First-principles data

formula	space group	case	expt.	theory	remark	result
Zn2InAl3O8	R-3m	-	-	PBE0@PBE	-	computed minimum direct energy gap 5.450 eV
rhombohedral Fe<sub>2</sub>Pt<sub>3</sub>	R-3m	(0001)-plane biaxial strain: -1.5%	-	EAM (force field)	-	atomic volume 13.4 Å³ per atom
trigonal InGaN<sub>2</sub>	P3m1	ε_[1-100] = +2.4%, uniaxial	In0.5Ga0.5N (alloy, wurtzite, P63mc): band gap = 1.75 eV (film, 295 K, optical absorption)	DFT (PBE)	doubtful: the gap is so narrow that the bands may be crossed or inverted	computed minimum direct energy gap 0.059 eV
monoclinic Pb<sub>4</sub>SSe<sub>2</sub>Te	Pm	-	-	rev-vdW-DF2	-	atomic volume 30.4 Å³ per atom
InFe2GaO5	C2/c	-	-	PBE+U	-	atomic volume 12.7 Å³ per atom
orthorhombic In<sub>3</sub>P<sub>2</sub>As	Imm2	-	-	MACE-MPA-0 (machine-learned potential)	-	compression modulus 64 GPa
triclinic MgH<sub>2</sub>MoO<sub>5</sub>	P-1	ε_[001] = +1%, uniaxial	-	PBE0@PBE	-	computed E<sub>gap</sub> 6.57 eV
orthorhombic MnNiSnO<sub>4</sub>	Imma	-	-	r2SCAN meta-GGA	-	magnetic moment per atom 0.00 μB per atom
cubic Ti<sub>6</sub>IrAu	Pm-3	-	-	WC	-	average DOS within approximately ±0.2 eV of the Fermi level 1.221 states/eV per atom
rhombohedral Cs<sub>6</sub>OCl<sub>4</sub>	R-3c	ε_[11-20] = +0.8%, uniaxial	-	PBE0@PBE	-	computed E<sub>gap</sub> 4.45 eV
Ta2S5	Cmmm	-	-	DFT (PBE)	-	compression modulus 77 GPa
rhombohedral Pt<sub>4</sub>Na<sub>7</sub>Sb	R3m	at the lattice parameters of Pt<sub>4</sub>Bi<sub>7</sub>Sb	-	DFT (PBEsol)	-	average DOS within approximately ±0.4 eV of the Fermi level 0.320 states/eV per atom
β-AgBiSe<sub>2</sub>	-	(11-20)-plane biaxial strain: -1.2%	-	DFT (PBE)	-	E<sub>strained</sub> − E<sub>unstrained</sub> 1.899 meV/atom; ⟨σ<sub>∥</sub>⟩ (tension positive) -0.995 GPa
trigonal W<sub>5</sub>MoN<sub>6</sub>	P3m1	strained +1.12% in shear between [0001] and [1-100]	-	DFT (PBE)	-	average DOS within approximately ±0.4 eV of the Fermi level 0.659 states/eV per atom
GeSi3O8	P2/m	-3.6% uniaxial strain along [100]	-	DFT (PBE)	-	E<sub>strained</sub> − E<sub>unstrained</sub> 9.766 meV/atom; stress along the uniaxial loading direction (positive for tension) -10.07 GPa
monoclinic In<sub>5</sub>AlN<sub>4</sub>As<sub>2</sub>	Cm	-	-	PET-OMAD-S (machine-learned potential)	-	ΔH<sub>f</sub> -0.07 eV per atom